DFT results

With HSE06 hybrid DFT, we obtain for tetragonal Sr2HfTiO6 (space group P4/mmm) an a-axis length of 4.020 Å, a lattice parameter c of 7.968 Å, a density ρ of 6.418 g/cc, an average nearest-neighbour interatomic distance of 2.130 Å, a shortest Sr nearest-neighbour distance of 2.763 Å and a maximum distance from Sr to its first-shell neighbors of 2.898 Å.
Calculations on monoclinic C7H8N4Te (space group P21) ((010)-plane biaxial strain: -3%, cell clamped out of plane) with HISS (remark: doubtful) yield a directionally averaged hole effective mass (harmonic mean) of 6.983 mₑ.
With HSE06+D3, we obtain for tetragonal PICl6 (space group P-421m) an a-axis length of 9.660 Å, a lattice parameter c of 5.658 Å, a density ρ of 2.331 g/cc and an average nearest-neighbour interatomic distance of 2.164 Å. In experiments on PICl6 (P-421m), a = 9.26, c = 5.68 Å (crystal structure determination) and the density is 2.53 g/cm³ (tetragonal, single crystal, X-ray density from lattice constants, X-ray diffraction).
With r2SCAN+rVV10, we obtain for GeIn4STe6 (space group P-3m1) (-1% biaxial strain in the (0001) plane) a density of electronic states g(E) within roughly 0.4 eV on either side of the Fermi level of 0.257 states/eV per atom, an energy difference ΔE with respect to the unstrained lattice of 1.716 meV atom⁻¹ and an average in-plane stress (σxx + σyy)/2 (tensile > 0) of -0.891 GPa.
Calculations on orthorhombic Mn3Al5 (space group Cmmm) ((001) biaxial strain, ε = +1.5%) with DFT (PBEsol) yield a net magnetic moment μ of 0.00 Bohr magnetons per atom.
Calculations on orthorhombic MnCu5 (space group Cmmm) with DFT (PBEsol) yield a calculated energy band gap of 0.00 eV.
With optB88-vdW, we obtain for orthorhombic MgLa2Co2 (space group Cmmm) (ISPIN = 1) a density of electronic states g(E) within roughly 0.4 eV on either side of the Fermi level of 1.283 states/eV per atom.
With r2SCAN meta-GGA, we obtain for orthorhombic FeCoB2 (space group Amm2) (remark: doubtful) a density of electronic states g(E) within roughly 0.4 eV on either side of the Fermi level of 0.447 states/eV per atom, a spin polarization ratio near the Fermi energy of 6.69 % and a largest local magnetic moment (spin contribution) of 1.266 Bohr magnetons.
With PET-MAD-S 1.6+D3(BJ) (machine-learned potential), we obtain for C19H14F6N2 (space group P-1) (at 0.5 GPa) an atomic volume of 9.7 Å3/atom. Experiment gives C19H14F6N2 (P-1) at ambient pressure a volume of 10.38 Å³/atom (90 K, diffraction).
With r2SCAN+rVV10, we obtain for rhombohedral Bi2SSe2 (space group R3m) a formation enthalpy of -0.45 eV atom⁻¹.
With vdW-DF-cx, we obtain for Mo3WTe8 (space group Imm2) a calculated energy band gap of 0.73 eV.
Calculations on rhombohedral Ta2Ag2C (space group R-3m) with DFT-LDA yield a density of electronic states g(E) within roughly 0.2 eV on either side of the Fermi level of 0.556 states/eV per atom.
Calculations on tetragonal NpSe2 (space group P4/nmm) with HISS yield a net magnetic moment μ of 1.29 Bohr magnetons per atom.
With r2SCAN meta-GGA, we obtain for tetragonal SrCaZr2O6 (space group P4/mmm) an electron effective mass of 0.52 mₑ.
Calculations on orthorhombic Sr4In2Zn6Sn3Ge5 (space group Fmm2) ((001) biaxial strain, ε = +0.75%) with r2SCAN meta-GGA yield an a-axis length of 9.233 Å, a unit-cell parameter b of 9.341 Å, a lattice parameter c of 21.68 Å, a density ρ of 6.008 g/cc, an average nearest-neighbour interatomic distance of 2.785 Å and a shortest Zn nearest-neighbour distance of 2.465 Å.
With DFT (PBEsol), we obtain for monoclinic Ag4NiIn3 (space group P2/m) ((100) biaxial strain, ε = +1%) an atomic volume of 18.1 Å3/atom.